Calculated properties

Compound, Space group, System, Method, Remark, Result, experiment
tetragonal lithium thiogallate (LiGaS2), "I-42d, tetragonal", "(110) surface plane, film thickness 10.0 Å", GGA-PBE, -, electron affinity 3.6 eV, -
Sn4SSe7, P3m1, "Sb substituting for Se (site 5 of 7), 1 in 21", optB88-vdW, -, theoretical gap between filled and empty levels 0.000 eV, -
hexagonal Pt2Si3, "P63/mmc, hexagonal", -, GGA-PBEsol, -, energy of formation -0.6 eV/atom, -
TiSnS2Se2, P2/m, "sheet, 1 layer", LDA (VWN), doubtful: it includes the strain energy of another functional's geometry, cleavage energy 0.2 J/m2, -
(11-20) rhombohedral InGaSbAs surface, "R3m, rhombohedral", film thickness 4.3 Å, GGA-PBEsol, -, surface energy 0.5 J/m2, -
rhombohedral CdHgAsI, "R3m, rhombohedral", "neutral V_{Hg} center, supercell size: 28 atoms", GGA-PBE, "doubtful: the moment doesn't fit the electron count, so bands are partly filled on this k-mesh", net spin moment of the cell 0.999 μB; largest spin moment on one atom 0.392 μB, -
monoclinic Pt5PdSi3, "C2, monoclinic", -, GGA-PBE, -, volume 16 Å³/atom, -
tetragonal NbW2CrP2, "P4mm, tetragonal", -, GGA-PBE, -, elastic constant C33 345.4 GPa; elastic constant C44 91.38 GPa; Poisson's ratio (Hill average) 0.229; longitudinal speed of sound in a polycrystal 5.662 km/s; transverse speed of sound in a polycrystal 3.358 km/s; elastic Debye temperature 452.9 K, -
β-Sn3N4, P63/m, "(0001) surface, 3.4 Å film", GGA-PBEsol, -, theoretical band gap 1.3 eV, "bulk Sn3N4 (Fd-3m): band gap 1.6 eV (powder, soft X-ray absorption and emission spectroscopy)"
rhombohedral SnSi3, "R3m, rhombohedral", "neutral Si_{Sn} center, supercell size: 28 atoms", WC, -, theoretical widest gap near the Fermi level 0.252 eV; theoretical gap between filled and empty levels 0.252 eV, -
TaNi3, Pmmn, "(100) surface, 8.5 Å film", DFT-LDA, -, density of states within about 0.2 eV of the Fermi level 0.710 states/eV per atom, -
(11-20) CuPt-ordered Ga2PAs surface, -, film thickness 8.0 Å, PBE0@PBE, -, theoretical smallest direct gap 2.869 eV, "GaP0.5As0.5 (alloy, F-43m): smallest direct gap 2.04 eV (polycrystal, 1e+17 carriers per cm³, 300 K, electroreflectance)"
trigonal Ga3BP3Sb, "P3m1, trigonal", "neutral P_{Ga} center (site 2 of 3), 32 atoms per supercell, pure elements as reference", PET-MAD-S 1.6 (machine-learned potential), -, defect formation energy 2.7 eV, -
tetragonal HfZrN2, "P4/mmm, tetragonal", -, SevenNet-0 (machine-learned potential), -, volume 12 Å³/atom, -
rhombohedral antimony sulfide (Sb2S3), "R-3m, rhombohedral", "ultrathin sheet, thickness of 2 layers", PBE+D3(BJ), -, ionization energy 5.6 eV, -
Zr4Te3SSe4, -, ultrathin sheet, GGA-PBE, -, energy of formation -1.2 eV/atom, -